First-principles data

GFN1-xTB (tight binding) gives Ga5AlN6 in Cm, #8 ((001) plane strained biaxially by +3%) a volume per atom of 13.3 A^3/atom.
r2SCAN gives InGa5N6 in P3m1 a volume per atom of 12.1 A^3/atom.
PET-OMat-S (machine-learned potential) predicts that Hf5N5O2 in C2/m, #12 (biaxially strained by +1.6% in the (001) plane, cell otherwise fixed) has an energy difference ΔE with respect to the unstrained lattice of 11.40 meV atom⁻¹ and a mean biaxial stress (tension positive) of 9.445 GPa.
optB88-vdW gives Al in I-43d, #220 a volume per atom of 18.4 A^3/atom. Experiment gives Al (Fm-3m) a volume of 16.60 Å³/atom (diffraction).
HSEsol gives BiSbTe3 in P2/m, #10 (uniaxially strained by +1% along [010]) a theoretical minimum vertical band gap of 0.390 eV.
PBEsol gives SrAl2PbO6 in P4/mmm, #123 (at a pressure of 1.5 GPa) a theoretical band-gap energy of 0.00 eV.
PBE gives MnNi3 in P-6m2, #187 a theoretical band-gap energy of 0.00 eV. Experimentally, MnNi3 (ordered fcc, Pm-3m) has a band gap of 0 eV (metallic, no gap).
LAK predicts that ZnSn3O4 in P4mm, #99 has an effective mass of electrons of 1.20 m0.
LDA predicts that zinc-blende BP in F-43m, #216 ((110) plane strained biaxially by -2.4%) has a theoretical band-gap energy of 0.69 eV. As measured, unstrained BP (zincblende, F-43m) has a band gap of 2.1 eV (300 K).
optB88-vdW gives Pb2TiSnO6 in P4/mmm a theoretical band-gap energy of 1.82 eV.
PBE gives La2RuAlO6 in R-3, #148 a volume per atom of 11.9 A^3/atom.
PBE predicts that RuNbO4 in Cmmm, #65 (applied [100]–[010] shear of +2.25%) has an avg. NN distance r_NN of 2.014 Å, a minimum distance from O to its nearest neighbors of 2.006 Å and a longest O–neighbour distance in the first coordination sphere of 2.047 Å.